ordered Cd0.8Zn0.2Se0.8Te0.2 (R3m) | MACE-MPA-0+D3(BJ) (machine-learned potential) (remark: without LO-TO splitting) | highest phonon wavenumber at q = 0 (without LO–TO splitting): 213 cm⁻¹
NiAs-type platinum monobismuthide | DFT (PBEsol) | formation energy from the elements: -0.26 eV atom⁻¹
ordered GeTe0.5Se0.5 (Pmc21), -1.2% uniaxial strain along [100] | rev-vdW-DF2 | cell volume per atom: 26.0 Å³ per atom
Y-Co-In compound Y2CoIn8 (P4/mmm) | DFT (PBEsol) | density of states within about 0.4 eV of the Fermi energy: 0.424 states/eV per atom
Bi1 La1 Mn2 Sb1 (P3m1) | DFT (PBE) | magnetic moment: 0.03 μ_B/atom
Si2CGe (P-4m2) | GFN1-xTB (tight binding) | lowest q = 0 optical phonon frequency ν_opt (minus sign if imaginary): 155.3 cm⁻¹
GaAl2As3 (P3m1) | DFT (PBE) | a-axis lattice constant: 4.058 angstrom | c-axis lattice parameter: 9.932 angstrom | theoretical density: 4.085 g/cc | mean nearest-neighbor separation: 2.482 angstrom
Fe-Co-Pd compound Fe2CoPd (P4/mmm), -4.5% biaxial strain in the (001) plane | RPBE | calculated energy band gap: 0.00 eV
caustic soda (Pbcm) | SevenNet-0 (machine-learned potential) | Debye temperature from elastic constants: 467.1 K
ordered W0.5Mo0.5Se2, 2D form | HSE06@PBE | calculated energy band gap: 2.05 eV
ordered CdSe0.25Te0.75 (R3m), at 2 GPa | DFT (PBE) | volumetric strain: -4.710 %
magnesium cadmium zinc oxide (Mg3CdZn2O6) (P3m1), +1% biaxial strain in the (0001) plane | SevenNet-l3i5 (machine-learned potential) | strain-induced change in total energy: 1.314 meV atom⁻¹ | mean biaxial stress (tension positive): 1.586 GPa
Re1 Se1 Te1 (P-3m1) | PET-OMat-S (machine-learned potential) (remark: doubtful: it includes the strain energy of another functional's geometry) | formation energy from the elements: 0.08 eV atom⁻¹
As2 Au1 Co1 Si2 (R3m) | DFT (PBEsol) (remark: doubtful) | ⟨d⟩ from the Au site to its 8 NNs: 2.670 angstrom
ordered SrHf0.5Zr0.5O3 (P4/mcc) | DFT (PBE) | E − E(I4/m ordering): 0.104 meV atom⁻¹
scandium copper selenide (ScCu3Se3) (R-3), -1.5% biaxial strain in the (0001) plane | DFT (r2SCAN) | out-of-plane strain normal to (0001): 0.977 %
scandium copper aluminum oxide (ScCu2AlO4) (C2/m), +4.5% shear strain between [010] and [100] | PET-OMat-S (machine-learned potential) | strain-induced change in total energy: 2.075 meV atom⁻¹ | shear stress σs: 1.378 GPa
Ta3NbS8 (Imm2) | DFT (LDA) | cell volume per atom: 17.5 Å³ per atom
Y-Pd-Sn compound YPdSn (F-43m) | DFT (PBEsol) | density of states within about 0.2 eV of the Fermi energy: 1.168 states/eV per atom | average vF: 2.732 10⁵ m/s | isotropic shear modulus μ (Hill approximation): 28.98 GPa | E_VRH: 78.74 GPa | stiffness matrix element C11: 147.0 GPa | stiffness matrix element C12: 65.45 GPa
Mo2SSe3 (P3m1) | PBE+D3(BJ) | cell volume per atom: 19.1 Å³ per atom
ZrSiO (P4/nmm) | MACE-MPA-0 (machine-learned potential) | isotropic shear modulus μ (Hill approximation): 111.3 GPa | E_VRH: 284.2 GPa | stiffness matrix element C11: 333.6 GPa | stiffness matrix element C12: 178.5 GPa | stiffness matrix element C13: 113.8 GPa | stiffness matrix element C33: 429.4 GPa
ScHf2Nb (Pmm2) | MS2 | cell volume per atom: 21.1 Å³ per atom
Fe-Co-Ni compound Fe5CoNi4 (C2/m) | PET-OMat-S (machine-learned potential) | isotropic shear modulus μ (Hill approximation): 72.32 GPa | E_VRH: 188.9 GPa | isotropic Poisson ratio (VRH): 0.306 | longitudinal sound velocity vl (polycrystalline): 5.522 km s⁻¹ | transverse acoustic velocity vT in polycrystalline form: 2.920 km s⁻¹ | Debye temperature from elastic constants: 434.1 K
MnFe3Ni4 (I4/mmm), +1.5% uniaxial strain along [001], other dimensions held | DFT (PBE) | magnetic moment: 1.69 μ_B/atom
strontium aluminum lead oxide (SrAl2PbO6) (R32) | DFT (LDA) (remark: doubtful: it includes the strain energy of another functional's geometry) | formation energy from the elements: -2.66 eV atom⁻¹
tantalum niobium tungsten carbide (Ta2NbWC3) (R3m), at 10 GPa | MACE-MPA-0 (machine-learned potential) | cell volume per atom: 11.7 Å³ per atom
BeCd2HgSe4 (Pm) | SCAN (remark: doubtful: it includes the strain energy of another functional's geometry) | formation energy from the elements: -0.58 eV atom⁻¹
cadmium difluoride (P-3m1) | DFT (LDA) | cell volume per atom: 12.0 Å³ per atom [experiment: CdF2 (Fm-3m): volume = 13.03 Å³/atom (diffraction)]
ordered MoSe0.5Te1.5 (Imm2), +2% biaxial strain in the (010) plane, other dimensions held | rev-vdW-DF2 | strain-induced change in total energy: 9.508 meV atom⁻¹ | mean biaxial stress (tension positive): 3.071 GPa
ordered Al1.5Ga0.5O3 (R3) | DFT (LDA) | formation energy from the elements: -3.18 eV atom⁻¹
Pt-Cu compound PtCu2 (Pnnm), on the lattice of PtGe2 | DFT (PBEsol) | density of states within about 0.4 eV of the Fermi energy: 0.688 states/eV per atom
Ag1 Br1 Cl1 Na1 (R3m) | HSE06@PBE | calculated lowest direct band-gap energy E_dir: 3.717 eV